Calculated properties

compound; space group; case; measured; theory; result
Rh₆NbTa; P4/mmm; -1.5% biaxial strain in the (001) plane; -; DFT (PBEsol); volume per atom 14.1 A^3/atom
NiCoFe₂; P-6m2; -; -; MACE-MPA-0 (machine-learned potential); lowest zone-centre optic mode frequency (negative when imaginary) 69.15 cm⁻¹
Hf3Ge2; P4/mbm; at 5 GPa; Hf3Ge2 (P4/mbm) at ambient pressure: band gap 0 eV (metallic, no gap); HSE03; calculated band gap 0.00 eV
C; C2/m; -0.5% uniaxial strain along [100]; unstrained C (Fd-3m): volume 5.67 Å³/atom (diffraction); DFT (r2SCAN); volume per atom 6.1 A^3/atom
Co₂CaAs₂; I4/mmm; -; ordered moment 0.37 μB (for Co, 10 K, saturation magnetisation); DFT (r2SCAN); "D(E) averaged from about 0.2 eV below to about 0.2 eV above E_F 0.433 states/eV per atom; spin polarisation near the Fermi level 14.31 %; highest spin moment of any atom 0.867 μ_B; orbital magnetic moment μ_L of the most magnetic species 0.025 μ_B"
TiZnH₆; R-3m; -; -; DFT (r2SCAN); "mass per unit volume 3.848 g/cc; ⟨d_NN⟩ 1.732 Å; lattice parameter along the a axis 3.737 Å; c-axis length 12.77 Å; average H-site bond length (2 nearest neighbors) 1.675 Å"
NaCsPo; P4/nmm; -; -; WC; median energy of optical excitations 3.990 eV
ScCsTe2O8; P-3m1; on the lattice of ScCsSe2O8; -; PBEsol0; calculated E_g^dir 5.556 eV
PbGeP₂; I-42d; -; -; DFT (LDA); D(E) averaged from about 0.2 eV below to about 0.2 eV above E_F 0.056 states/eV per atom
MoSnPtS₆; P3m1; -; -; r2SCAN+rVV10; "mass per unit volume 5.549 g/cc; ⟨d_NN⟩ 2.457 Å; lattice parameter along the a axis 3.497 Å; c-axis length 17.01 Å; average S-site bond length (3 nearest neighbors) 2.458 Å"
Mg4Pd3Cu; R-3m; -; -; DFT (LDA); D(E) averaged from about 0.2 eV below to about 0.2 eV above E_F 0.359 states/eV per atom
GaSr₂P₂O₈F₂; P2₁/c; -0.75% biaxial strain in the (001) plane; -; DFT (r2SCAN); "maximum first-shell Ga–neighbour separation r_max 1.967 Å; strain perpendicular to the (001) plane 0.655 %"